RPBE gives trigonal ordered Ga0.5Al0.5P (P3m1) (ordered, space group P3m1, 25% unlike pairs) an E_form of -0.5 eV/atom.
r²SCAN predicts that a sheet of molybdenum disulphide (uniaxial strain ε_xx = -2%, x ∥ shortest lattice vector) has a theoretical smallest valence-to-conduction band gap at the same k-point of 1.885 eV.
r2SCAN+D3(BJ) gives tetragonal Na3V6N11 (P4bm) (under uniaxial strain of -3% in the [100] direction) a mean atomic volume of 13 Å³/atom.
GGA-PBEsol gives trigonal Cd6S5Se (P3m1) a theoretical smallest valence-to-conduction band gap at the same k-point of 0.731 eV.
LDA gives trigonal Al3Sb2As (P3m1) a hole effective mass (harmonic mean over directions) of 0.199 mₑ, a VRH shear modulus G of 34.89 GPa, a VRH Young's modulus of 87.87 GPa, a c11 of 112.7 GPa and a c12 of 37.28 GPa.
RPBE gives HfNbTi2O8 (Pm) a largest local magnetic moment (spin contribution) of 0.296 μB.
HSE gives orthorhombic YSc2N3 (Cmcm) a theoretical E_g of 1.5 eV.
LDA gives Cs3K2Cl5 (P4/mmm) (remark: doubtful: it includes the strain energy of another functional's geometry) an E_form of -2.1 eV/atom.
PET-MAD-S 1.6 (machine-learned potential) predicts that Pb2TiSnO6 (Fm-3m) (+2% uniaxial strain along [110]) has an elastic strain energy of 2.209 meV atom⁻¹ and a tension-positive uniaxial stress of 2.929 GPa.
GGA-PBE gives orthorhombic chromium diantimonide (Pnn2) (uniaxially strained by -3.6% along [010], zero transverse strain) a total magnetic moment per atom of 0.0 μB per atom. As measured, unstrained CrSb2 (I4/mcm) has a saturation moment per atom of 0.4 μB (saturation moment).
RPBE predicts that monoclinic IrNi3Si4 (Pm) (remark: doubtful: it includes the strain energy of another functional's geometry) has an E_form of -0.5 eV/atom.
PBE+D3(BJ) predicts that rhombohedral GaBNP (R3m) (remark: without LO-TO splitting) has a highest Γ-point phonon frequency of 904 cm⁻¹.
PET-MAD-S 1.6 (machine-learned potential) gives trigonal SnSi5C6 (P3m1) (at a pressure of 15 GPa) a mean atomic volume of 11 Å³/atom.
WC predicts that HfMoO5 (C2/m) (Cm order with 86% unlike pairs) has a theoretical E_g of 1.8 eV.
GGA-PBEsol predicts that Pt4TiSi3 (Pm) (-2.4% biaxial strain in the (010) plane, other dimensions held) has a theoretical E_g of 0.0 eV.
PBE+D3(BJ) predicts that t-selenium has a min. optical phonon freq. at Γ (imag. as negative) of 127.5 cm⁻¹.